Calculated properties

compound, symmetry, functional, result, measured
C20H17NO8S2, No. 1, r2SCAN+rVV10, elastic constant C24 1.0 GPa; elastic constant C25 -3.5 GPa; elastic constant C26 -2.2 GPa; elastic constant C34 -1.5 GPa; elastic constant C35 -0.4 GPa; elastic constant C36 3.1 GPa, -
Ba5ZrN4F2, No. 38, DFT-r2SCAN, energy offset between the first and second valence bands 0.00 eV, -
ZrCoIn, No. 189, DFT-r2SCAN, free-carrier plasma frequency 1.95 eV; square root of the mean-square Fermi velocity 2.00 ×10⁵ m/s; figure of merit ρ0λ 29.1 ×10⁻¹⁶ Ω m²; minimum unscreened plasma frequency 1.63 eV; Drude plasma energy (maximum over directions) 2.47 eV; ρλ product along the best axis 20.2 ×10⁻¹⁶ Ω m², -
SrSnVF6, P-31c, r2SCAN+U, CBM effective mass 1.00 m0, -
V2O3, No. 1, DFT-HSE06, calculated Eg (direct) 2.94 eV, "V2O3 (monoclinic, antiferromagnetic insulator, C2/c): band gap 0.75 eV (single crystal, optical conductivity)"
Ni2ZnGa2, No. 127, DFT-r2SCAN, first-neighbor distance r(Ni–Ga) 2.40 Å; first-neighbor distance r(Ni–Zn) 2.52 Å, -
Cr7Mn, No. 166, DFT-r2SCAN, average net Bader charge per Cr atom 0.02 e; average net Bader charge per Mn atom -0.11 e, -
Ti3GaO, No. 63, DFT-r2SCAN, average interband ε₂ between 800 and 2500 nm 33, -
KAgMnCl4, P21/m, r2SCAN+U+rVV10, effective hole mass parallel to b 1.4 m0; a-axis hole effective mass 19 m0, -
Pd4AuBi2, No. 12, DFT-r2SCAN, bismuth 6p occupation number per atom 3.1; EF-referenced center of mass of the occupied Bi 6p partial DOS -3.85 eV, -
HfAu8, No. 139, DFT-r2SCAN, density of states at the Fermi level 0.40 per eV per atom, -
Hf4Ni3Cu, Pmm2, DFT-r2SCAN, first-neighbor distance r(Ni–Cu) 2.58 Å; nearest-neighbour Ni–Ni distance 2.62 Å; first-neighbor distance r(Hf–Ni) 2.65 Å; first-neighbor distance r(Hf–Cu) 2.67 Å, -
LaNiP, I41md, DFT-r2SCAN, average net Bader charge per La atom 1.55 e; average net Bader charge per Ni atom -0.32 e; average net Bader charge per P atom -1.23 e, -
Cs2Ag2PuTe4, No. 12, r2SCAN+rVV10, magnetic moment 0.00 μB per atom, -
Cu6Zn3Sn3Se4S8, No. 8, DFT-r2SCAN, bulk elastic modulus 73 GPa, -
Ag2Nb4O7(SeO3)4, No. 2, DFT-r2SCAN, silver 4d occupation number per atom 9.9; occupied Ag 4d band centre relative to the VBM -1.19 eV; niobium 4d occupation number per atom 2.5; occupied Nb 4d band centre relative to the VBM -4.56 eV; selenium 4p occupation number per atom 2.1; occupied Se 4p band centre relative to the VBM -5.73 eV, -